DFT results

Q: What does DFT-r2SCAN give for monoclinic Sn2Si5C (space group Pm)?
A: The volume per atom is 20.5 Å^3/atom.

Task: estimate the r²SCAN+SOC result for the (11-20) surface of trigonal CaYCu2Ge2 (space group P-3m1) (8.4 Å film).
Answer: WF 3.93 eV

Q: What does N12-SX give for a neutral missing O atom (next to 1 Cd and 3 Sc) in cubic Sc4CdZnO8 (space group F-43m) (28-atom cell)?
A: The calculated max. energy gap near E_F is 2.869 eV and the calculated HOMO-LUMO gap is 2.869 eV.

Task: estimate the DFT-r2SCAN result for the (11-20) surface of Al4P3As (space group P3m1) (7.8 Å film).
Answer: electron affinity (EA) 3.79 eV

Task: estimate the DFT-HSE06 result for the (100) surface of tetragonal Li2EuGeS4 (space group I-42m) (9.7 Å film).
Answer: calculated band gap E_g 1.95 eV
Experiment gives bulk Li2EuGeS4 (I-42m) a band gap of 2.54 eV.

Q: What does vdW-DF-C09 give for a neutral Te vacancy in ZrPtS3Te (space group P3m1) (24-atom cell, from the pure elements) (remark: doubtful: it includes the strain energy of another functional's geometry)?
A: The defect formation enthalpy ΔH_f is 2.05 eV.

Task: estimate the DFT-PBEsol result for a Sr atom occupying an Y lattice site in trigonal Y2ZrRh3 (space group P-3m1) (1 in 12).
Answer: electronic density of states near the Fermi level (within about 0.4 eV) 0.596 states/eV per atom

Task: estimate the RS-DDH result for a neutral missing O atom (site 5 of 10) in hilgardite-1A (Ca2H2B5O10Cl) (space group P1) (40-atom cell).
Answer: calculated max. energy gap near E_F 7.187 eV and calculated HOMO-LUMO gap 7.187 eV

Q: What does DFT-r2SCAN give for the (100) surface of orthorhombic Sc2Pt5Zn (space group Pbam) (8.3 Å film)?
A: The average nearest-neighbor distance ⟨d_NN⟩ is 2.627 Å, the slab thickness between the outermost nuclei is 7.609 Å and the shortest interatomic distance d_min is 2.547 Å.

Q: What does SOGGA give for a neutral Ni-on-As antisite in NiSbAs (space group Pmn21) (24-atom cell)?
A: The electronic density of states near the Fermi level (within about 0.4 eV) is 0.470 states/eV per atom.

Task: estimate the DFT-PBEsol result for rhombohedral Au5In (space group R32).
Answer: electronic density of states near the Fermi level (within about 0.4 eV) 0.307 states/eV per atom

Task: estimate the DFT-PBEsol result for a vanadium atom occupying a Pt lattice site in fluorite-type PtIn2 (1 in 8).
Answer: substitution energy 3.13 eV

Q: What does DFT-r2SCAN give for hexagonal Au7Cu2 (space group P-62m)?
A: The electronic density of states near the Fermi level (within about 0.2 eV) is 0.263 states/eV per atom.

Task: estimate the DFT-r2SCAN result for a Co atom occupying a Pt lattice site in hexagonal Pt2B (space group P6_3/mmc) (1 in 16).
Answer: electronic density of states near the Fermi level (within about 0.4 eV) 0.492 states/eV per atom, spin polarization ratio near the Fermi energy -10.92 % and maximum site-projected spin moment 1.820 μ_B

Q: What does HISS give for a neutral missing Au atom (site 3 of 3) in tetragonal Ba2Au4Ga3Sn (space group P-4m2) (30-atom cell)?
A: The electronic density of states near the Fermi level (within about 0.4 eV) is 0.412 states/eV per atom.

Q: What does DFT-r2SCAN give for the (100) surface of Sr4Sb2O (space group I4mm) (4.9 Å film)?
A: The surface formation energy is 0.62 J/m^2.

Task: estimate the HSE12s+SOC result for the (100) surface of tetragonal SrGaAlS4 (space group P4/nbm) (11.0 Å film).
Answer: calculated band gap E_g 4.02 eV

Task: estimate the BLYP result for orthorhombic MgHfZnCd (space group Pmmm) (remark: doubtful: it includes the strain energy of another functional's geometry).
Answer: enthalpy of mixing ΔH_mix from the P4/mmm end members MgHfZn2 and MgHfCd2 24.57 meV per atom

Q: What does optB86b-vdW give for hexagonal LaCuGa (space group P-62m) (remark: doubtful: it includes the strain energy of another functional's geometry)?
A: The E_form is -0.45 eV per atom.

Q: What does DFT-PBEsol give for a film with its surfaces parallel to the (110) planes of TaNbVW (about 11 Å thick)?
A: The electronic density of states near the Fermi level (within about 0.2 eV) is 1.192 states/eV per atom.

Task: estimate the r²SCAN+rVV10 result for an isolated sheet of orthorhombic WMoTe4 (space group Cmm2) (1 layer).
Answer: direction-averaged hole mass m_h (harmonic mean) 0.500 m₀

Task: estimate the mBEEF result for the (10-10) surface of hexagonal La3AuAl3Si2 (space group P-62m) (6.2 Å film).
Answer: electronic density of states near the Fermi level (within about 0.2 eV) 0.332 states/eV per atom

Task: estimate the DFT-r2SCAN result for tetragonal CaMgSn (space group P4/nmm).
Answer: calculated HOMO-LUMO gap 0.083 eV

Task: estimate the DFT-HSE06 result for the (001) surface of InAlTe3 (space group P21/c) (11.1 Å film).
Answer: calculated band gap E_g 1.61 eV